Calculated properties

At the MACE-MPA-0 (machine-learned potential) level, VSi in Cmmm shows an E_f of -0.31 eV atom⁻¹.
At the DFT (r2SCAN) level, TiRuHfN3 in Imm2 (remark: doubtful: it includes the strain energy of another functional's geometry) shows an E_f of -1.20 eV atom⁻¹.
According to PBE+U, Ga3CoO6 in R3 has an E_f of -1.97 eV atom⁻¹.
At the DFT (PBEsol) level, MnTiSr2O6 in Fm-3m (remark: not the ground state) shows an E_f of -2.86 eV atom⁻¹.
According to DFT (PBEsol), ordered Ge0.5Sn2.5N4 in F-43m has an E_f of 0.06 eV atom⁻¹.
According to r2SCAN+rVV10, GaInY3N5 in R3m has an E_f of -1.23 eV atom⁻¹.
According to DFT (PBE), LiScFe2O4 in P4/mmm has an E_f of -1.83 eV atom⁻¹.
Experimentally, CrSb (P63/mmc) has a formation enthalpy of -6 kJ/mol, or -0.031 eV per atom (give or take 0.028, at 298 K, by direct synthesis calorimetry). According to AM05, zinc-blende chromium antimonide (remark: doubtful: it includes the strain energy of another functional's geometry) has an E_f of 0.87 eV atom⁻¹.
According to DFT (PBE), FePd (iron palladium) in Pm-3m (remark: not the ground state) has an E_f of 0.05 eV atom⁻¹.
At the DFT (PBEsol) level, V2Pr2O7 in Fd-3m shows an E_f of -2.96 eV atom⁻¹.
According to DFT (r2SCAN), Co6ZnP4 in P-6m2 has an E_f of -0.43 eV atom⁻¹.
At the DFT (r2SCAN) level, SnZrO4 in P-4m2 (remark: doubtful: it includes the strain energy of another functional's geometry) shows an E_f of -2.76 eV atom⁻¹.
At the WC level, MgCo2O4 (magnesium cobaltite) in Fd-3m (starting from the Fd-3m phase) (remark: doubtful: it includes the strain energy of another functional's geometry) shows an E_f of -1.71 eV atom⁻¹.
At the DFT (PBE) level, Ni2Ru2V9Ge in I4/mcm shows an E_f of -0.20 eV atom⁻¹.
At the PET-OMat-S (machine-learned potential) level, HfSrSb2Se2 in P4mm shows an E_f of -0.92 eV atom⁻¹.
At the PET-OMat-S (machine-learned potential) level, NiPtFeMn in Cmmm shows an E_f of -0.14 eV atom⁻¹.